rocksalt gallium(II) telluride [Fm-3m] by DFT-PBE → electronic density of states near the Fermi level (within about 0.2 eV) 0.416 states/eV per atom
Pd2CuIn [P-6m2] by optB88-vdW → electronic density of states near the Fermi level (within about 0.2 eV) 0.191 states/eV per atom, average Fermi velocity 5.400 10⁵ m/s
ordered Ge0.9375Si0.0625 [Pm], -1.5% uniaxial strain along [010] by Tersoff (force field) → V/N 22.2 A^3/atom
Co7Cu [C2/m], +1% uniaxial strain along [001] by AM05 → electronic density of states near the Fermi level (within about 0.2 eV) 1.109 states/eV per atom, spin polarisation in the vicinity of the Fermi level -73.03 %, maximum local spin moment 1.622 μB
La2AgCuSb4 [P-4m2] by DFT-PBE → a-axis lattice constant 4.411 Å, c-axis length 10.74 Å, calculated density 7.443 g/cm3, mean distance to the closest neighbouring atom 2.999 Å
B2 BeNi by PET-MAD-S 1.6 (machine-learned potential) → V/N 8.6 A^3/atom
ordered Sn0.5Ge2.5N4 [Pm], -1.2% biaxial strain in the (001) plane by LAK → calculated direct gap E_g,dir 2.500 eV
Fe3PtNi3 [R3m], +1.2% biaxial strain in the (0001) plane by PET-OMat-S (machine-learned potential) → strain energy E_s 3.304 meV atom⁻¹, mean in-plane stress σ_∥ (positive = tensile) 3.542 GPa
cubic double perovskite Ba2CaOsO6, at 12 GPa by DFT-PBEsol → total magnetic moment per atom 0.12 μ_B/atom
Na2NbOsO6 [R-3] by DFT-PBEsol → electronic density of states near the Fermi level (within about 0.2 eV) 0.398 states/eV per atom
Ga2AlPAs2 [Imm2], -0.5% biaxial strain in the (001) plane by HSE06@PBE → calculated energy band gap 1.86 eV
ordered Al0.4Ga0.6N [R3m] by DFT (LDA) → ΔH_f -1.18 eV atom⁻¹
NaScTe2 [I4/mcm] by DFT-PBEsol (remark: doubtful: the cell is unstable against strain in DFT) → elastic stiffness constant C11 19.66 GPa, elastic stiffness constant C12 25.57 GPa, elastic stiffness constant C13 9.42 GPa, elastic stiffness constant C33 77.79 GPa, elastic stiffness constant C44 -7.01 GPa
Ta3PtSi4 [Pm], +1% biaxial strain in the (001) plane by MACE-MPA-0 (machine-learned potential) (remark: doubtful: it relaxed to a cell whose proportions differ from the given one's by over 8%) → V/N 15.3 A^3/atom
Fe4Co3Ni [Im-3m], +2% uniaxial strain along [111] by DFT-PBE → a-axis lattice constant 5.705 Å, calculated density 8.212 g/cm3, mean distance to the closest neighbouring atom 2.457 Å, smallest first-neighbour distance of iron 2.457 Å, longest Fe–X distance (X = first-shell neighbor) 2.510 Å, average transverse strain -0.455 %
ordered Al0.25In0.75As [P-43m] by WC → lowest ω_opt(Γ) (< 0 if imaginary) 47.28 cm⁻¹
3R-molybdenum disulphide [R3m] by SevenNet-l3i5+D3(BJ) (machine-learned potential) (remark: without LO-TO splitting) → highest Γ-point phonon frequency 460 cm⁻¹ [measured: MoS2 (P63/mmc): highest zone-centre phonon 470 cm⁻¹ (300 K, infrared reflectivity)]
Sn2ZrS6 [P-3m1] by DFT (LDA) → average electron effective mass 0.59 m_0
BaHfS3 [P3m1] by DFT-PBEsol → average electron effective mass 0.78 m_0
Ba3CdSn4O12 [Pmm2] by DFT-PBEsol → ΔH_f -2.06 eV atom⁻¹
Na2TaNbO6 [R-3] by MACE-MPA-0+D3(BJ) (machine-learned potential) (remark: without LO-TO splitting) → highest Γ-point phonon frequency 926 cm⁻¹
Sn4SSe3 [Pm] by rev-vdW-DF2 → calculated density 5.804 g/cm3, mean distance to the closest neighbouring atom 2.741 Å, a-axis lattice constant 4.437 Å, unit-cell parameter b 4.154 Å, c-axis length 11.55 Å, lattice angle β of the conventional cell 90.08 degrees
ZB indium(III) arsenide, +2.25% biaxial strain in the (110) plane by PBEsol+D3(BJ)-ATM → lowest ω_opt(Γ) (< 0 if imaginary) 205.8 cm⁻¹
BaGeO3 [Amm2] by GW (G₀W₀@PBEsol) → calculated energy band gap 2.51 eV